Computed values

When Cd1 Mg3 O4 (Pm-3m, #221) (-0.5% equibiaxial strain in (111)) is calculated with r²SCAN, the volume is 10.5 Å³/atom.
When Mg7 Ti1 (Fm-3m, #225) is calculated with GGA-PBE, the magnetization M is 0.20 μ_B/atom.
We ran GGA-PBEsol on Ru4 Si3 Sn1 (R3, #146) and found that its ρ is 9.022 g/cm^3, its average nearest-neighbour interatomic distance is 2.435 Å, its unit cell dimension a is 6.717 Å, its unit-cell parameter c is 8.582 Å and its average distance from the Sn site to its 13 nearest neighbors is 2.802 Å.
When Co1 F11 K1 Zr2 (C2/m, #12) is calculated with r²SCAN, the magnetization M is 0.20 μ_B/atom.
When S1 Se6 Te1 Zr4 (P3m1, #156) (-1% equibiaxial strain in (0001)) is calculated with PBE+D3(BJ), the strain along the (0001) plane normal is 0.403 %.
When As3 Ga4 P1 (Amm2, #38) (uniaxial strain ∥ [100]: +3.6%) is calculated with GLLB-SC, the calculated direct gap Eg,dir is 0.687 eV. As measured, As3 Ga4 P1 (alloy, F-43m) has a band gap of 1.72 eV (film, photoluminescence).
We ran PBE0@PBE on Al1 B3 N4 (Pm, #6) (+5.4% [100]/[010] shear strain) and found that its calculated direct gap Eg,dir is 5.711 eV.
When C3 Ge1 Si3 Sn1 (C2, #5) is calculated with PET-OMAD-S (machine-learned potential), the volume is 13.8 Å³/atom.
We ran GW (G0W0 from PBE) on Al2 As1 P1 (R3m, #160) (ε_biax = +2.4% in the (0001) plane, all other strains zero) and found that its calculated bandgap energy is 2.14 eV.
When hexagonal Na3Sb (ε_biax = +1.5% in the (0001) plane, all other strains zero) is calculated with HSE, the calculated bandgap energy is 0.99 eV. Experimentally, unstrained Na3Sb (α, P63/mmc) has a band gap of 1.1 eV.
We ran PET-OMat-S (machine-learned potential) on LiInO2 (I41/amd) (+1.2% biaxial strain in the (100) plane) and found that its volume is 11.5 Å³/atom.
When Al2 In1 Lu1 O6 (Cm, #8) (lattice parameters set to ScInAl2O6 values) is calculated with GGA-PBEsol, the calculated direct gap Eg,dir is 3.490 eV.